Simulation summary

| crystal | space group | theory | remark | result | measured |
|---|---|---|---|---|---|
| NdAu3Al7 | R-3c | r2SCAN meta-GGA | - | volume 18.2 Å³/atom | volume = 18.07 Å³/atom (diffraction) |
| K2CaSi2O5(CO3) | P6322 | r2SCAN meta-GGA | - | mean Bader basin volume (K) 18.9 Å³; mean Bader basin volume (Ca) 11.6 Å³; mean Bader basin volume (Si) 2.8 Å³; mean Bader basin volume (C) 3.5 Å³; mean Bader basin volume (O) 16.8 Å³ | - |
| FePaOsO6 | C2/c | r2SCAN+U | - | electron mass (along b) 1.1 m_e; electron mass (at 4° from the normal to the bc plane) 1.2 m_e; electron mass (at 4° from c) 2.4 m_e | - |
| KBi2CuS4 | Cmc21 | r2SCAN shifted to the HSE06 gap | - | calculated onset above band gap 0.18 eV; onset of direct absorption at 10 per μm 2.53 eV; direct absorption at 589 nm 2.3 per μm; efficiency of an ideal solar cell 0.5 μm thick by direct absorption 25.0 % | - |
| lutetium hafnate | C2/m | r2SCAN meta-GGA | - | nearest neighbours (Hf–O) 1.93 Å; nearest neighbours (Lu–O) 2.15 Å | - |
| Nb5V2Mo4 | C2/m | r2SCAN meta-GGA | metallic, and in good metals electrons carry most of the heat | bulk over shear modulus 4.18; longitudinal sound speed 5.55 km/s; transverse sound speed 2.36 km/s; mean sound speed 2.67 km/s; Debye temperature 314 K; minimum lattice thermal conductivity 0.89 W/(m K) | - |
| K5SnSb3 | P21/c | r2SCAN + SOC | - | valence spin splitting 0.00 meV; valence spin splitting coefficient α 0.00 eV Å; conduction spin splitting 0.00 meV; conduction spin splitting coefficient α 0.00 eV Å | - |
| FeCrO2F2 | Pmm2 | r2SCAN+U+rVV10 shifted to the HSE06 gap | - | refractive index at long wavelengths 1.94; electronic permittivity 3.77; refractive index at 589 nm 2.00; birefringence at long wavelengths 0.228; birefringence at 589 nm 0.266; Abbe number 22 | - |
| Mg2PdSn2 | C2/m | r2SCAN meta-GGA | - | wavelength (dip in reflectance) 700 nm; reflectance (dip in reflectance) 54 % | - |
| Ba2CaOsN4 | Pmmn | r2SCAN meta-GGA | - | electrons per atom (filled shells, Ba 5p) 5.9; band centre from the valence band top (filled shells, Ba 5p) -13.30 eV; electrons per atom (filled shells, Os 5d) 5.3; band centre from the valence band top (filled shells, Os 5d) -5.59 eV; electrons per atom (filled shells, N 2p) 4.3; band centre from the valence band top (filled shells, N 2p) -3.75 eV | - |
| Hg2InBr | Cmcm | r2SCAN+rVV10 | - | permittivity at 633 nm (ε1) 29; permittivity at 633 nm (ε2) 12 | - |
| Rb2TlTaO4 | I-4 | r2SCAN meta-GGA | - | energy of formation -2.16 eV/atom | - |
| Nb12RuSn3 | Pmmm | r2SCAN meta-GGA | - | states at the Fermi level per eV per atom of its element (Nb 4d) 0.87; states at the Fermi level per eV per atom of its element (Ru 4d) 0.44; states at the Fermi level per eV per atom of its element (Sn 5s) 0.021; states at the Fermi level per eV per atom of its element (Sn 5p) 0.15 | - |
| Li3Pa2USe6 | C2/m | r2SCAN meta-GGA | - | states at Fermi level with spin-orbit coupling 0.44 per eV per atom | - |
| BaNiTiS3 | Cmcm | r2SCAN meta-GGA | - | net moment 0.02 μB/atom | - |
| Zr4RuRh3 | P4/mmm | r2SCAN meta-GGA | - | resistivity times mean free path along worst axis 8.34 ×10⁻¹⁶ Ω m² | - |